{"formula": "indium niobium oxide (InNbO4)", "sg": "P2/c, No. 13", "case": "shear strain of +3% between the [100] and [010] directions", "xc": "CAM-B3LYP", "remark": "without LO-TO splitting", "maximum zone-center phonon frequency (no LO-TO splitting) [cm-1]": 841, "expt.": "unstrained InNbO4 (P2/c): highest zone-centre phonon = 817 cm⁻¹ (powder, Raman spectroscopy)"}
{"formula": "hafnium scandium nitride (Hf2ScN)", "sg": "P63/mmc, No. 194", "case": "ε_[11-20] = -2.4%, uniaxial", "xc": "PET-OMAD-S (machine-learned potential)", "remark": "without LO-TO splitting", "maximum zone-center phonon frequency (no LO-TO splitting) [cm-1]": 518}
{"formula": "cadmium indium sulfide (CdIn2S4)", "sg": "I-42m, No. 121", "case": "shear strain of +3% between the [001] and [100] directions", "xc": "r²SCAN", "remark": "without LO-TO splitting", "maximum zone-center phonon frequency (no LO-TO splitting) [cm-1]": 326, "expt.": "unstrained CdIn2S4 (spinel, Fd-3m): highest zone-centre phonon = 366 cm⁻¹ (300 K, A1g, Raman)"}
{"formula": "magnesium cadmium zinc sulfide (MgCdZn2S4)", "sg": "R3m, No. 160", "case": "ε_[11-20] = -2.4%, uniaxial", "xc": "r²SCAN", "remark": "without LO-TO splitting", "maximum zone-center phonon frequency (no LO-TO splitting) [cm-1]": 388}
{"formula": "In2Al4P5As", "sg": "P3m1", "xc": "GGA-PBEsol", "remark": "without LO-TO splitting", "maximum zone-center phonon frequency (no LO-TO splitting) [cm-1]": 459}
{"formula": "Hg4MgS4Se", "sg": "R3m", "xc": "MACE-MPA-0 (machine-learned potential)", "remark": "without LO-TO splitting", "maximum zone-center phonon frequency (no LO-TO splitting) [cm-1]": 325}
{"formula": "intermetallic KIn2", "sg": "Imma, No. 74", "xc": "r²SCAN", "remark": "without LO-TO splitting", "maximum zone-center phonon frequency (no LO-TO splitting) [cm-1]": 131}
{"formula": "Sr2HgO2Br2", "sg": "C2/m, No. 12", "xc": "GGA-PBEsol", "remark": "without LO-TO splitting", "maximum zone-center phonon frequency (no LO-TO splitting) [cm-1]": 590}
{"formula": "intermetallic PdAu2Sn4", "sg": "R-3m, No. 166", "xc": "PET-MAD-S 1.6 (machine-learned potential)", "remark": "without LO-TO splitting", "maximum zone-center phonon frequency (no LO-TO splitting) [cm-1]": 176}
{"formula": "cesium indium bromide (CsInBr3)", "sg": "Imm2, No. 44", "case": "biaxially strained by -1.5% in the (001) plane", "xc": "GGA-PBEsol", "remark": "without LO-TO splitting", "maximum zone-center phonon frequency (no LO-TO splitting) [cm-1]": 228}
{"formula": "intermetallic Hf3Mn2In", "sg": "Cmmm, No. 65", "case": "in the unit cell of Hf3Ti2In", "xc": "GGA-PBEsol", "remark": "without LO-TO splitting", "maximum zone-center phonon frequency (no LO-TO splitting) [cm-1]": 167}
{"formula": "indium gold antimonide (In3AuSb4)", "sg": "I-42m, No. 121", "xc": "MACE-MPA-0 (machine-learned potential)", "remark": "without LO-TO splitting", "maximum zone-center phonon frequency (no LO-TO splitting) [cm-1]": 154}